DFT results

[PBE+U] MgTiO₃ (P4mm, #99), at 10 GPa: volume per atom = 11.5 Å3/atom [measured: MgTiO3 (R-3) at ambient pressure: volume 10.26 Å³/atom (diffraction)]
[PBEsol] SrPbTi2O6 (I-42m), +3% biaxial strain in the (001) plane: volume per atom = 12.4 Å3/atom
[PBE] CsGeIBr₂ (P4/mmm, #123): volume per atom = 38.0 Å3/atom
[PBEsol] ScNbO₄ (P4̄m2, #115), at 4 GPa: volume per atom = 10.2 Å3/atom
[AM05] Pt4GeSi (P-6m2), at 2.5 GPa: volume per atom = 14.6 Å3/atom
[PET-OMAD-S (machine-learned potential)] Li₂CaI₄ (P4̄2m, #111): volume per atom = 38.4 Å3/atom
[PBEsol+D3] delafossite CuInO₂, -1.6% biaxial strain in the (11-20) plane: volume per atom = 13.5 Å3/atom [measured: unstrained CuInO2 (R-3m): volume 13.60 Å³/atom (diffraction)]
[MACE-MPA-0 (machine-learned potential)] ZnNi₂O₄ (Imma, #74), -2.25% uniaxial strain along [100]: volume per atom = 10.2 Å3/atom
[rVV10] Ge₂SiC (P6̄m2, #187), at 2 GPa: volume per atom = 20.6 Å3/atom
[r²SCAN] GaB5As6 (Pmm2), -2% uniaxial strain along [001]: volume per atom = 14.9 Å3/atom
[optB88-vdW] GaP (P6₃/mmc, #194): volume per atom = 25.2 Å3/atom [measured: GaP (F-43m): volume 20.24 Å³/atom (diffraction)]
[MACE-MPA-0 (machine-learned potential)] PtIr3GeSi3 (Pm): volume per atom = 15.0 Å3/atom
[r²SCAN] MnWCoNi (Fmmm), -0.75% biaxial strain in the (001) plane: volume per atom = 11.5 Å3/atom
[PBE] PbVN₂ (R3̄m, #166): volume per atom = 13.3 Å3/atom
[PBE] Nb₂CN (R3̄m, #166), -0.8% uniaxial strain along [0001]: volume per atom = 11.1 Å3/atom
[TPSS] Al (Fm3̄m, #225): volume per atom = 16.1 Å3/atom [measured: volume 16.60 Å³/atom (diffraction)]
[PBE] Lu₂CrGa₈ (P4/mmm, #123): volume per atom = 18.3 Å3/atom
[PBEsol] B2 TlBr: volume per atom = 29.8 Å3/atom [measured: volume 31.52 Å³/atom (diffraction)]
[PBEsol] Sr₃Nb₂S₇ (C2/m, #12), at 1.5 GPa: volume per atom = 22.5 Å3/atom
[PBEsol] ordered In₀.₆₂₅Ga₀.₃₇₅S (C2, #5): volume per atom = 23.0 Å3/atom
[SevenNet-l3i5 (machine-learned potential)] WCrRu2N4 (P3m1) (remark: not the ground state): volume per atom = 10.5 Å3/atom
[MACE-MPA-0 (machine-learned potential)] cubic SrZrO3 (Pm-3m): volume per atom = 14.8 Å3/atom [measured: SrZrO3 (Pnma): volume 13.79 Å³/atom (diffraction)]
[LDA] ZnTe (F-43m): volume per atom = 26.7 Å3/atom [measured: volume 28.08 Å³/atom (diffraction)]
[r2SCAN+D3(BJ)] Se (P3₁21, #152), +1% uniaxial strain along [0001] (remark: doubtful: it relaxed to a cell whose proportions differ from the given one's by over 8%): volume per atom = 27.0 Å3/atom [measured: unstrained Se (P3121): volume 27.26 Å³/atom (diffraction)]